First-principles data

| Formula | Space group | Case | Method | Remark | Result | experiment |
|---|---|---|---|---|---|---|
| PbSe₆Sn₅ | C2/m | - | GGA-PBEsol | without LO-TO splitting | highest optical phonon frequency at Γ 143 cm-1 | - |
| AlAsO₄ | Cmcm | - | r²SCAN | doubtful | hole effective mass m_h* harmonically averaged over directions 2.817 m0 | - |
| CdZn₂Zr | F-43m | - | HSE | doubtful: it includes the strain energy of another functional's geometry | formation energy per atom -0.02 eV/atom | - |
| As₂Ca₃La₃PS₃ | Cm | - | LAK | doubtful: it includes the strain energy of another functional's geometry | mixing enthalpy with respect to R3m CaLaAsS and R3m CaLaPS 1.200 meV/atom | - |
| NaClF6 | R-3 | - | GGA-PBEsol | - | c44 9.54 GPa | - |
| GeNaP | R3m | - | GGA-PBEsol | - | formation energy per atom -0.29 eV/atom | - |
| Mg₂Si₂Y | P4/mmm | (001)-plane biaxial strain: +0.8% | HSEsol | - | atomic volume 20.0 Å³/atom | - |
| CaF₆Ge | Fm-3m | - | SevenNet-l3i5+D3(BJ) (machine-learned potential) | - | VRH shear modulus G 25.50 GPa; modulus of elasticity (Hill average) 67.39 GPa; c11 162.3 GPa; c12 13.13 GPa; c44 9.94 GPa; ν (Hill average) 0.321 | - |
| 2H-MoTe₂ | - | (0001)-plane biaxial strain: -1% | r²SCAN+rVV10 | - | theoretical band-gap energy 0.90 eV | unstrained MoTe2 (2H, P63/mmc): band gap = 1.0 eV |
| GeSSe | P21/c | - | r²SCAN+D3(BJ) | - | atomic volume 26.2 Å³/atom | - |
| CaF₂N₂Sr₃ | R-3m | - | r²SCAN+D3(BJ)-ATM | doubtful | hole effective mass m_h* harmonically averaged over directions 2.290 m0 | - |
| MgO | Fm-3m | under uniaxial strain of +1.5% in the [111] direction | rigid-ion Morse (force field) | - | atomic volume 9.6 Å³/atom | unstrained MgO (Fm-3m): volume = 9.35 Å³/atom (300 K, diffraction) |
| chalcostibite CuSbS2 | Pnma | at 8 GPa | GGA-PBEsol | - | atomic volume 18.2 Å³/atom | CuSbS2 (Pnma) at ambient pressure: volume = 20.70 Å³/atom (diffraction) |
| Co₂ScSn | Fm-3m | +3% (001) biaxial strain, out-of-plane dimension fixed | LDA (VWN) | - | net magnetization 0.26 μ_B/atom | unstrained Co2ScSn (Fm-3m): saturation moment per atom = 0.255 μB (at 4.2 or 5 K) |
| zinc-blende GaSb | F-43m | - | r²SCAN | without LO-TO splitting | highest optical phonon frequency at Γ 223 cm-1 | highest zone-centre phonon = 226 cm⁻¹ (by Raman scattering, on a bulk sample) |
| AlGaIn₂P₃Sb | Cm | (001)-plane biaxial strain: -1% | HSE | - | longest Al bond length in the first coordination shell 2.596 Å; strain perpendicular to the (001) plane 0.977 % | - |
| LiO₂Y | R-3m | - | DFT-LDA | - | formation energy per atom -3.13 eV/atom | - |
| NbVW2 | P4/mmm | - | optPBE-vdW | - | density of states within about 0.2 eV of the Fermi energy 0.755 states/eV per atom; mean Fermi velocity ⟨v_F⟩ 5.928 10⁵ m/s; ħω_p (directional average) 7.596 eV; unscreened plasma energy in the basal plane 7.688 eV; intraband plasma energy for polarisation parallel to the c axis 7.410 eV; (ρλ)_avg over directions 6.603 10⁻¹⁶ Ω m² | - |
| rutile VO2 | P42/mnm | - | HSE12s | without LO-TO splitting | highest optical phonon frequency at Γ 847 cm-1 | VO2 (low-temperature phase, P21/c): highest zone-centre phonon = 710 cm⁻¹ (infrared-active, E perpendicular to a_m, infrared spectroscopy) |
| CdLiNaO₄Ti | I-4 | - | RPA@r²SCAN | doubtful: the cell and its end members may not have kept one structure | mixing enthalpy with respect to I-4 Na₂CdTiO₄ and I-4 Li₂CdTiO₄ -3.188 meV/atom | - |
| AgGa₂PdTi₂ | P-6m2 | external pressure of 12 GPa | OFR2 | - | density of states within about 0.2 eV of the Fermi energy 0.666 states/eV per atom | - |
| KTe | Pbam | (001)-plane biaxial strain: -2.4% | HSE | - | theoretical minimum vertical band gap 1.737 eV | - |
| CY₂ | P6₃/mmc | - | HISS | - | density of states within about 0.2 eV of the Fermi energy 0.429 states/eV per atom | - |
| NNbZr | P4/nmm | - | r²SCAN | - | crystal density 7.370 g/cc; average nearest-neighbor distance ⟨d_NN⟩ 2.215 Å; unit-cell edge length a 3.120 Å; cell parameter along the c axis 9.173 Å; average first-shell bond length around the Zr site 2.233 Å | - |
| CuLi | Pm-3m | - | HSE12s+SOC | without LO-TO splitting | highest optical phonon frequency at Γ 349 cm-1 | - |
| C₃TiVW | P-6 | - | PET-OMat-S (machine-learned potential) | - | VRH shear modulus G 149.1 GPa; modulus of elasticity (Hill average) 382.0 GPa; c11 488.0 GPa; c12 170.2 GPa; c13 153.1 GPa; c33 714.0 GPa | - |
| AuPdZr₄ | P4/mmm | - | HSE | - | theoretical band-gap energy 0.00 eV | - |
| SnPbW2S8 | P1 | - | HSE | - | theoretical band-gap energy 0.00 eV | - |
| As₆Ge₃HgZn₂ | C2 | - | GGA-PBEsol | - | elastic Debye temperature θ_D 263.2 K | - |
| fcc Pt | - | - | PET-OMAD-S (machine-learned potential) | - | VRH shear modulus G 39.66 GPa; modulus of elasticity (Hill average) 113.3 GPa; c11 296.9 GPa; c12 246.9 GPa; c44 54.09 GPa; ν (Hill average) 0.428 | shear modulus = 61 GPa (polycrystal, 291 K, pure, cast), Young's modulus = 172 GPa (293 K), C11 = 347 GPa (fcc), C12 = 245.8 GPa (single crystal, 300 K, inelastic X-ray scattering), C44 = 76.5 GPa (single crystal, 300 K), Poisson's ratio = 0.39 (298 K, annealed) |
| InSn₂ | C2/m | - | HISS | - | theoretical band-gap energy 0.00 eV | - |
| SnZnHg4Se4Te2 | Cm | at 4 GPa | PBE0 | - | theoretical band-gap energy 1.13 eV | - |